DFT results

Formula, Symmetry, System, Theory, Result, lab value
strontium manganese germanide (SrMnGe), "P4/nmm, No. 129", +1% uniaxial strain along [001], DFT (PBEsol), "density of states within about 0.2 eV of the Fermi level 0.671 states/eV per atom; spin polarisation near the Fermi level -32.28 %; largest spin moment on one atom 2.296 μB; energy relative to the unstrained cell 0.237 meV/atom; uniaxial stress, positive in tension 0.286 GPa", "unstrained SrMnGe (P4/nmm): ordered moment = 3.29 μB (for Mn, at a low temperature, by neutron diffraction)"
zirconium copper phosphide (ZrCu₅P), "P4/mmm, No. 123", on the lattice of ZrIr5P, WC, density of states within about 0.2 eV of the Fermi level 0.705 states/eV per atom, -
indium rhodium nickel carbide (InRh₂NiC), "P4/mmm, No. 123", on the lattice of MgRh2NiC, r2SCAN meta-GGA, density of states within about 0.2 eV of the Fermi level 0.676 states/eV per atom; largest spin moment on one atom 0.000 μB, -
Sn2GePb5, Pm, -, MVS, density of states within about 0.2 eV of the Fermi level 0.105 states/eV per atom, -
manganese germanide (Mn₂Ge), "P6₃/mmc, No. 194", "+1% biaxial strain in the (0001) plane, other dimensions held", r2SCAN+rVV10, "density of states within about 0.2 eV of the Fermi level 0.524 states/eV per atom; spin polarisation near the Fermi level -26.53 %; largest spin moment on one atom 3.479 μB; energy relative to the unstrained cell 2.611 meV/atom; mean in-plane stress, positive in tension 2.781 GPa", -
In₂NAs, "P3m1, No. 156", +1.5% biaxial strain in the (10-10) plane, DFT (PBEsol), "density of states within about 0.2 eV of the Fermi level 0.203 states/eV per atom; mean Fermi velocity 3.494 10⁵ m/s; Drude plasma energy (mean over directions) 2.365 eV; resistivity times mean free path, ρλ (mean over directions) 44.18 10⁻¹⁶ Ω m²; energy relative to the unstrained cell 3.806 meV/atom; mean in-plane stress, positive in tension 1.815 GPa", -
L10 NiFe, "P4/mmm, No. 123", +0.5% biaxial strain in the (110) plane, DFT-LDA, "density of states within about 0.2 eV of the Fermi level 0.601 states/eV per atom; spin polarisation near the Fermi level -39.37 %; largest spin moment on one atom 2.659 μB; energy relative to the unstrained cell 0.475 meV/atom; mean in-plane stress, positive in tension 1.229 GPa", "unstrained NiFe (alloy, Fm-3m): ordered moment = 2.6 μB (for Fe, neutron diffuse scattering)"
AuAl4Si, P4/mmm, -, AM05, density of states within about 0.2 eV of the Fermi level 0.278 states/eV per atom, -
Pd-Cu-Sn compound PdCu₂Sn₂, "P6̄m2, No. 187", -, MS2, density of states within about 0.2 eV of the Fermi level 0.271 states/eV per atom, -
La-Ni-Ru-Sn compound LaNiRuSn₂, "I4̄m2, No. 119", -, TM, density of states within about 0.2 eV of the Fermi level 0.659 states/eV per atom, -
Fe-Rh-Pt compound FeRhPt₄, "Amm2, No. 38", on the lattice of FeRhNi4, vdW-DF-C09, density of states within about 0.2 eV of the Fermi level 1.016 states/eV per atom; spin polarisation near the Fermi level 27.13 %; largest spin moment on one atom 2.467 μB, -
ScPdSn, F-43m, -, mBEEF, density of states within about 0.2 eV of the Fermi level 0.865 states/eV per atom; mean Fermi velocity 3.697 10⁵ m/s, -
niobium nitride (Nb₄N₅), "I4/m, No. 87", +0.8% biaxial strain in the (001) plane, DFT (PBEsol), "density of states within about 0.2 eV of the Fermi level 0.221 states/eV per atom; energy relative to the unstrained cell 2.778 meV/atom; mean in-plane stress, positive in tension 4.831 GPa", -
Pt-Zn compound Pt₅Zn, "C2/m, No. 12", -, r2SCAN+SOC, density of states within about 0.2 eV of the Fermi level 0.871 states/eV per atom, -
Hf-Zn-Ga compound Hf₂ZnGa₃, "R3̄m, No. 166", -, DFT (PBEsol), density of states within about 0.2 eV of the Fermi level 0.390 states/eV per atom; shear modulus (Hill average) 88.35 GPa; Young's modulus (Hill average) 216.1 GPa; elastic constant C11 243.2 GPa; elastic constant C12 69.03 GPa; elastic constant C13 71.41 GPa, -
manganese aluminum gallium nitride (Mn₆AlGaN₂), "Fm3̄m, No. 225", -, r2SCAN meta-GGA, density of states within about 0.2 eV of the Fermi level 0.579 states/eV per atom; spin polarisation near the Fermi level -53.22 %; largest spin moment on one atom 3.048 μB, -
Y-Cu-Sn compound YCuSn, "P4/nmm, No. 129", -, DFT-LDA, density of states within about 0.2 eV of the Fermi level 0.304 states/eV per atom, -
Ta-Cr compound Ta₇Cr, "Cmmm, No. 65", -, DFT-LDA, density of states within about 0.2 eV of the Fermi level 1.211 states/eV per atom, -
HfTi₃CN₃, "Pm3̄m, No. 221", -, HSEsol, density of states within about 0.2 eV of the Fermi level 0.260 states/eV per atom, -
Mo8NbW, P-1, -, HSE06 hybrid DFT, density of states within about 0.2 eV of the Fermi level 0.408 states/eV per atom, -
Ti-Sn compound Ti₂Sn, "P6₃/mmc, No. 194", -1.5% biaxial strain in the (0001) plane, r2SCAN+SOC, "density of states within about 0.2 eV of the Fermi level 0.464 states/eV per atom; energy relative to the unstrained cell 8.376 meV/atom; mean in-plane stress, positive in tension -5.097 GPa", -
CoB2, P63/mmc, on the lattice of RuB2, r2SCAN meta-GGA, density of states within about 0.2 eV of the Fermi level 0.651 states/eV per atom, -
Nb₂Ti₂CN₃, "Pm, No. 6", -, optB88-vdW, density of states within about 0.2 eV of the Fermi level 0.685 states/eV per atom, -
Ta-W-Re compound Ta₂W₂Re, "I4mm, No. 107", -, AM05, density of states within about 0.2 eV of the Fermi level 0.347 states/eV per atom, -